Computed values

1. chalcopyrite AgGaS₂ in I4̄2d, tetragonal, In replacing Ga (In_Ga), 6.25% In substitution: HSE cell length a 5.779 Å, cell parameter along the c axis 10.52 Å, mean dopant–neighbour distance over the 4 closest atoms 2.457 Å, relative change in mean atomic volume 0.835 %
2. Y2C in P-3m1, (11-20) surface, 5.3 Å film: r2SCAN+SOC WF 3.0 eV; vs lab value: Y2C (R-3m): work function 2.9 eV (polycrystal, photoelectron spectroscopy)
3. Rh2Ni3 in Immm, (001) surface, 19.2 Å film: HSE12s (remark: doubtful: it includes the strain energy of another functional's geometry) specific surface energy 0.6 J/m^2
4. Ag₂HgGeSe₃Te in Cm, monoclinic: GGA-PBEsol E_f -0.1 eV per atom
5. Ta₂MoZnGa in Pmc2₁, orthorhombic: GGA-PBEsol (remark: doubtful: the cell and its end members may not have kept one structure) ΔH_mix relative to Ta₂MoGa₂ (P4/mbm) and Ta₂MoZn₂ (P4/mbm) -33.26 meV atom⁻¹
6. Sc₃Cu₂Zn in P4/mmm, tetragonal: r²SCAN cell length a 3.261 Å, cell parameter along the c axis 9.907 Å
7. Sr₃Nb₂O₇ in I4/mmm, tetragonal: r²SCAN density of states within about 0.4 eV of the Fermi energy 0.230 states/eV per atom
8. MnTiO3 in Pnma: PBEsol+U (remark: not the ground state) max. atomic spin moment ms 4.562 Bohr magnetons; vs lab value: MnTiO3 (R-3): ordered moment 4.6 μB (for Mn, neutron diffraction)
9. Zr2NiAsP in P63/mmc, neutral Ni-on-Zr antisite, 30-atom cell: HSE density of states within about 0.4 eV of the Fermi energy 0.294 states/eV per atom
10. MnV2Co6Ge3 in Immm: r²SCAN mean nearest-neighbour (NN) distance of vanadium for a coordination number of 8 2.462 Å
11. TlInSe, (100) film, ≈11-Å-thick layer with the outermost Tl substituted by Cs, indices in the ordered crystal's lattice basis: v2-sregTM EA 1.9 eV
12. L12 TaRh3 in Pm-3m: DFT-LDA density of states within about 0.4 eV of the Fermi energy 0.635 states/eV per atom